[RPA@r²SCAN] HfTeH₂ (space group No. 31): ΔHf = -0.54 eV per atom
[PBEsol+SOC] TiCoGe (space group No. 189), -3.6% uniaxial strain along [11-20]: magnetization M = 0.01 μ_B/atom
[PBEsol+DMFT] MnRuNiAl (space group No. 216), +1.5% uniaxial strain along [001]: maximum dynamically screened moment of a d shell in the paramagnetic state = 3.398 Bohr magnetons, largest equal-time local magnetic moment of any d shell = 3.599 Bohr magnetons
[PBEsol] ordered Hf₀.₇₅Ti₀.₂₅C (space group No. 47): bulk elastic modulus = 255 GPa
[PBEsol] KRbNa2S2 (space group P4mm) (remark: doubtful: two programs disagree under PBEsol; without LO-TO splitting): top zone-centre optical mode = 228 cm⁻¹
[HSE06] Hf₃SnO₈ (space group No. 12): computed Eg^dir = 4.511 eV
[MACE-MPA-0 (machine-learned potential)] ScGa2AlN4 (space group P-4m2): lowest q = 0 optical phonon frequency ν_opt (minus sign if imaginary) = 123.1 cm⁻¹
[PBEsol] LaMg (space group No. 63): volume per atom = 29.6 Å3/atom; vs expt.: LaMg (Pm-3m): volume 31.05 Å³/atom (diffraction)
[AM05] LaAuZnP₂ (space group No. 156): volume per atom = 20.2 Å3/atom
[r2SCAN] ordered Hg₀.₂₅Zn₀.₇₅S₀.₅Se₀.₅ (space group No. 6), +3% uniaxial strain along [100], other dimensions held: energy relative to the unstrained structure = 7.618 meV per atom, uniaxial stress (+ tensile, − compressive) = 3.512 GPa
[PET-OMAD-S (machine-learned potential)] NbVRuC (space group No. 187) (remark: without LO-TO splitting): top zone-centre optical mode = 672 cm⁻¹
[SOGGA] ScTi₂N₃ (space group No. 164): volume per atom = 9.8 Å3/atom
[rMS-RPBEl] NbGaF₆ (space group No. 149), -0.8% biaxial strain in the (0001) plane: volume per atom = 20.9 Å3/atom
[r²SCAN+D3(BJ)] orthorhombic calcium tin oxide: static dielectric constant κ = 15.7; vs expt.: static permittivity 14 (perovskite, ceramic, 293 K, at 1 MHz)
[GW (G₀W₀@HSE06)] ordered In₀.₅Ga₀.₂₅Al₀.₂₅Te (space group No. 5): computed band gap Eg = 1.39 eV
[PBEsol] BaMgAuGa₂ (space group No. 44): DOS within ~0.2 eV of EF = 0.490 states/eV per atom, modulus of rigidity (Hill average) = 27.63 GPa, Hill-averaged Young's modulus = 71.18 GPa, orientationally averaged unscreened plasma frequency = 4.325 eV, directionally averaged resistivity–mean free path product = 16.81 10⁻¹⁶ Ω m², Voigt-Reuss-Hill Poisson ratio ν_VRH = 0.288
[rVV10] ZnN6 (space group P21/c), +2% biaxial strain in the (001) plane, other dimensions held: energy relative to the unstrained structure = 2.092 meV per atom, mean in-plane stress (negative in compression) = 1.134 GPa
[LDA] ordered Sr₀.₅Ca₀.₅S (space group No. 166): ΔHf = -2.34 eV per atom
[HSE06] HfMnAu₄ (space group No. 123): DOS within ~0.2 eV of EF = 0.260 states/eV per atom, spin polarization around the Fermi energy = 16.70 %, modulus of rigidity (Hill average) = 45.73 GPa, Hill-averaged Young's modulus = 123.9 GPa, C11 = 164.2 GPa, C12 = 143.6 GPa
[HSE06] CsLiSnBr4Cl2 (space group C2), -3% biaxial strain in the (001) plane, other dimensions held: average nearest-neighbour interatomic distance = 2.627 Å, distance from bromine to the closest atom in its first coordination shell = 2.599 Å, longest center-to-vertex distance in the Br coordination polyhedron = 2.726 Å
[CHGNet 0.3.0 (machine-learned potential)] YNbO₄ (yttrium orthoniobate) (space group No. 13), +2.4% uniaxial strain along [100], other dimensions held (remark: without LO-TO splitting): top zone-centre optical mode = 728 cm⁻¹; vs expt.: unstrained YNbO4 (M fergusonite (monoclinic), C2/c): highest zone-centre phonon 832 cm⁻¹ (Raman-active modes only, Raman spectroscopy)
[PET-OMat-S (machine-learned potential)] Ba₄Pd₂CuAuP₄ (space group No. 44): vt (polycrystal) = 2.088 km s⁻¹, elastic Debye temperature θD = 237.6 K
[PBEsol] Ba₃La (space group No. 65) (remark: doubtful: it relaxed to a cell whose proportions differ from the given one's by over 8%): lowest q = 0 optical phonon frequency ν_opt (minus sign if imaginary) = 32.45 cm⁻¹
[HSE06] YRhC₂ (space group No. 38): computed band gap Eg = 0.00 eV
[PBEsol] Sc₂CS (space group No. 160), -1% biaxial strain in the (0001) plane: energy relative to the unstrained structure = 3.177 meV per atom, mean in-plane stress (negative in compression) = -3.163 GPa
[r2SCAN] PdAgZn (space group No. 107) (remark: without LO-TO splitting): top zone-centre optical mode = 194 cm⁻¹
[PET-OMAD-S (machine-learned potential)] In₂Al₂AsN₃ (space group No. 156): ΔHf = -0.46 eV per atom
[AM05] Ni₄Ag (space group No. 166): magnetization M = 0.46 μ_B/atom
[r2SCAN] Ca₂CrSbO₆ (space group No. 12): magnetization M = 0.30 μ_B/atom; vs expt.: Ca2CrSbO6 (P21/c): saturation moment per atom 0.236 μB (powder, 5 K, magnetometry)
[PBEsol] InGa₄As₄Bi (space group No. 44): modulus of rigidity (Hill average) = 30.96 GPa, Hill-averaged Young's modulus = 78.97 GPa, Voigt-Reuss-Hill Poisson ratio ν_VRH = 0.275, longitudinal wave velocity of the polycrystalline aggregate = 4.116 km s⁻¹, vt (polycrystal) = 2.292 km s⁻¹, elastic Debye temperature θD = 258.4 K
[r2SCAN] Hf₂CrPd (space group No. 225): bulk elastic modulus = 161 GPa
[HSE06] AuIrS₂ (space group No. 166), -2% uniaxial strain along [0001]: computed Eg^dir = 2.711 eV, energy relative to the unstrained structure = 6.567 meV per atom, uniaxial stress (+ tensile, − compressive) = -5.446 GPa